Simulation summary

## TiTaAl6 in Cmmm
LDA results
volume: 15 Å^3/atom

## 4H diamond (carbon) in P6_3/mmc, no. 194
CHGNet 0.3.0 (machine-learned potential) results
volume: 6 Å^3/atom
measured: C (Fd-3m): volume = 5.67 Å³/atom (323 K, diffraction)

## cubic LaAlO3 in Pm-3m, +2% biaxial strain in the (111) plane
PET-OMAD-S (machine-learned potential) results
volume: 11 Å^3/atom
measured: unstrained LaAlO3 (Pm-3m): volume = 11.11 Å³/atom (diffraction)

## HgZnSTe in R3m, at 2 GPa
revPBE+D3(BJ) results
volume: 26 Å^3/atom

## TaVFe2 in P4/mmm
PBEsol results
volume: 12 Å^3/atom

## monoclinic SnIn2Ag2 in Cm, no. 8
PET-OMAD-S (machine-learned potential) results
volume: 22 Å^3/atom

## moissanite-6H (silicon carbide), input structure in space group P63mc
PBE results
volume: 11 Å^3/atom
measured: volume = 10.36 Å³/atom (6-layer polytype, diffraction)

## orthorhombic Al7YN8 in Cmmm, no. 65
PBEsol results
volume: 9 Å^3/atom

## tetragonal Hg2Ca3 in P4/mbm, no. 127, +0.75% biaxial strain parallel to (110)
CHGNet 0.3.0 (machine-learned potential) results
volume: 31 Å^3/atom

## tetragonal PbNi2LaSi in I4mm, no. 107
PBEsol results
volume: 19 Å^3/atom

## LaVO3 in Pm-3m
PBEsol+U results
volume: 11 Å^3/atom
measured: volume = 11.96 Å³/atom (diffraction)

## tetragonal ordered Ga0.4Al0.6Sb0.2As0.8 in I-4m2, no. 119
GFN1-xTB (tight binding) results
volume: 23 Å^3/atom

## YGaN2 in P3m1
r²SCAN results
volume: 15 Å^3/atom

## orthorhombic ordered Ta0.5Nb0.5P in Imm2, no. 44, under uniaxial strain of +1% in the [100] direction
MACE-MPA-0 (machine-learned potential) results
volume: 16 Å^3/atom

## RbTiSSe in Pmm2
LDA results
volume: 30 Å^3/atom

## rhombohedral RuBiO3 in R3c, no. 161, -3.6% biaxial strain parallel to (0001)
r²SCAN results
volume: 12 Å^3/atom

## monoclinic Si2CGe in Pm, no. 6, P = 4.5 GPa
SevenNet-0 (machine-learned potential) results
remark: doubtful: it relaxed to a cell whose proportions differ from the given one's by over 8%
volume: 15 Å^3/atom

## Na2AgSn in P63/mmc
PBE results
volume: 27 Å^3/atom

## rhombohedral ordered Sc0.5Al0.5N in R3m, no. 160, P = 1.5 GPa
PBEsol results
volume: 12 Å^3/atom

## orthorhombic NbTaHfN3 in Imm2, no. 44, under uniaxial strain of +3.6% in the [001] direction
PET-OMat-S (machine-learned potential) results
volume: 11 Å^3/atom

## monoclinic ordered Sr0.5Ca0.5Cd2Bi2 in P2/m, no. 10, -3% biaxial strain parallel to (001)
PET-MAD-S 1.6 (machine-learned potential) results
volume: 31 Å^3/atom

## wurtzite MgTe in P63mc, -1% biaxial strain in the (0001) plane
LDA results
volume: 32 Å^3/atom
measured: unstrained MgTe (P63mc): volume = 33.00 Å³/atom (diffraction)

## rhombohedral GaV3Ta3Ge in R3, no. 146, P = 10 GPa
PBEsol results
volume: 14 Å^3/atom

## tetragonal InScO3 in I4/mcm, no. 140
MACE-MPA-0+D3(BJ) (machine-learned potential) results
volume: 13 Å^3/atom